Computed values

Formula, Symmetry, Functional, Result, measured
WSiC2, "P-4m2, No. 115", PBE, lowest Γ-point phonon frequency excluding acoustic modes (imaginary reported as negative) 191.6 1/cm, -
CsLiMoO4, F-43m, PBE0@PBE, computed energy band gap 6.84 eV, "optical gap = 4.2 eV (single crystal, optical absorption edge)"
Cd2ZnTe3, I-4m2, PW91, V/N 34.6 A^3/atom, -
B1 AgCl, -, r2SCAN+D3(BJ), V/N 20.8 A^3/atom, volume = 21.33 Å³/atom (diffraction)